| Crystal | Space group | Case | Theory | Remark | Result | experimental value |
|---|---|---|---|---|---|---|
| orthorhombic BiPd₁₄Pt | Amm2 | neutral Pt-on-Pd antisite defect (site 2 of 7), 32-atom host supercell, chemical potentials taken from the elemental phases | MS0 | doubtful: it includes the strain energy of another functional's geometry | E_form -0.04 eV | - |
| monoclinic In₂Te₃ | Cm | substitutional As on the Te site (3-fold site), 1-in-21 replacement | LDA | doubtful: it includes the strain energy of another functional's geometry | substitution energy 0.51 eV | - |
| orthorhombic AlGaRhRuTa₂ | Amm2 | - | HISS | - | theoretical band gap 0.00 eV | - |
| HfCoAs | Pnma | neutral Co vacancy, 24-atom cell, from the pure elements | r2SCAN+rVV10 | - | E_form 0.62 eV | - |
| rhombohedral O₂SrTl₂ | R3̄m | substitutional In on the Tl site, 1-in-14 replacement | LDA | doubtful: it includes the strain energy of another functional's geometry | substitution energy -0.14 eV | - |
| trigonal As₂Cs₃Na₂Rb | P3m1 | - | r2SCAN | - | average volume per atom 39.5 A^3/atom | - |
| Y3Ru2Au | P4/mmm | (110) surface, 4.8 Å film | r2SCAN | doubtful | electronic density of states near the Fermi level (within about 0.2 eV) 0.633 states/eV per atom | - |
| Ni3Ge | - | (100) film, about 9 Å thick, with Ru for the outermost Ni | r2SCAN | - | workfunction 4.87 eV | - |
| orthorhombic Cu₄GaY | Cmmm | neutral interstitial Y, 36-atom host supercell, chemical potentials taken from the elemental phases | PET-OMAD-S (machine-learned potential) | - | E_form 2.11 eV | - |
| monoclinic As₂Ga₅PSb₂ | Cm | (010)-oriented surface, 6.1 Å thin film | MACE-MPA-0 (machine-learned potential) | - | surface energy 0.51 J m⁻² | - |
| monoclinic Ba₂BrCIN₂ | Cm | neutral C-on-Br antisite defect, periodic cell with 28 atoms | PBEsol | doubtful: it relaxed to a cell whose proportions differ from the given one's by over 8% | total magnetization of the cell 3 μ_B; maximum local spin moment 2.309 μ_B | - |
| orthorhombic PtSiTi | Pnma | substitutional Nb on the Ti site, 1-in-8 replacement | HSE06 | - | substitution energy 0.51 eV | - |
| monoclinic Li₂NbO₁₆Ta₅ | Pc | - | r2SCAN+rVV10 | - | formation energy -3.05 eV per atom | - |
| tetragonal Nb₆RhW | I4/mmm | - | HSE12 | - | theoretical band gap 0.00 eV | - |
| monoclinic ScTe₂ | C2/m | substitutional W on the Sc site, 1-in-10 replacement | HSEsol | - | electronic density of states near the Fermi level (within about 0.4 eV) 0.255 states/eV per atom | - |
| tetragonal AgCl₃Cs | I4/mmm | substitutional Rb on the Cs site, 1-in-6 replacement | PBEsol | - | electronic density of states near the Fermi level (within about 0.4 eV) 0.214 states/eV per atom | - |
| rhombohedral InLa₄Zn₂ | R3̄m | (0001)-oriented surface, 8.4 Å thin film | WC | - | workfunction 1.48 eV | - |
| cubic CoIrZnZr | F4̄3m | - | MACE-MPA-0 (machine-learned potential) | - | shear modulus (VRH average) 61.30 GPa; modulus of elasticity (Hill average) 165.5 GPa; c11 223.1 GPa; c12 164.1 GPa; c44 99.55 GPa; Poisson's ratio νH in the Hill approximation 0.350 | - |
| monoclinic CaPb₂S₂SnTe₂ | P2/m | - | r2SCAN0 | doubtful: the cell's symmetry or starting geometry may have kept it from a lower structure | theoretical band gap 1.18 eV | - |
| CsNa2H3 | Immm | - | r2SCAN | - | unit-cell parameter a 4.210 Å; cell parameter along the b axis 4.727 Å; lattice parameter c 11.80 Å | - |
| trigonal AlIr₂Mg₃Y₃ | P31m | substitutional Ag on the Ir site, 1-in-6 replacement | AM05 | doubtful: it includes the strain energy of another functional's geometry | substitution energy 0.53 eV | - |
| orthorhombic Al₃As₅BGa | Imm2 | (010)-oriented surface, 7.7 Å thin film | rMS-RPBEl | doubtful: it includes the strain energy of another functional's geometry | surface energy 0.61 J m⁻² | - |
| trigonal CoC₆N₆H₃ | P3̄1m | neutral interstitial N, 32-atom host supercell, chemical potentials taken from the elemental phases | r2SCAN | - | E_form 5.20 eV | - |
| Hf5Ti2C7 | C2/m | neutral Hf vacancy (site 1 of 3), 42-atom cell | r2SCAN | - | average outward relaxation of the first-neighbor shell around the defect 0.124 Å; largest host-atom relaxation distance 0.141 Å | - |
| rhombohedral F₃PS₄Sn₃ | R3 | neutral Sn-on-S antisite defect (site 2 of 2), 33-atom host supercell, chemical potentials taken from the elemental phases | BEEF-vdW | doubtful: it includes the strain energy of another functional's geometry | E_form 2.19 eV | - |
| hexagonal HfN₂Zr | P6̄m2 | substitutional C on the N site, C doping level: 12.5% | r2SCAN | - | electronic density of states near the Fermi level (within about 0.4 eV) 0.229 states/eV per atom | - |
| monoclinic Pb₄S₅Sn | C2/m | neutral S vacancy (site 3 of 3), periodic cell with 30 atoms | GW (G₀W₀@r2SCAN) | doubtful | theoretical largest eigenvalue gap in the neighborhood of the Fermi level 0.399 eV; theoretical energy of the lowest unoccupied state relative to the highest occupied state 0.399 eV | undoped Pb0.8Sn0.2S (alloy, Pnma): band gap = 1.22 eV (295 K, diffuse reflectance) |
| Ba4HfSn2RuO12 | R-3m | - | N12 | - | maximum local spin moment 1.362 μ_B | - |
| monoclinic CaCu₂O₄Sb₂Se₂ | C2/m | - | rVV10 | - | electronic density of states near the Fermi level (within about 0.4 eV) 0.436 states/eV per atom | - |
| monoclinic Cu₂HgSe₂SiTe₂ | C2 | substitutional I on the Se site, 1-in-8 replacement | r2SCAN | doubtful | substitution energy 1.12 eV | - |
| monoclinic Al₈CoCu₂ | C2/m | (001)-oriented surface, 9.9 Å thin film | HSE06 | doubtful: it includes the strain energy of another functional's geometry | surface energy 1.04 J m⁻² | - |
| Sr2PtIn6 | P-3m1 | (10-10) surface, 5.7 Å film | HSEsol | - | theoretical band gap 0.00 eV | - |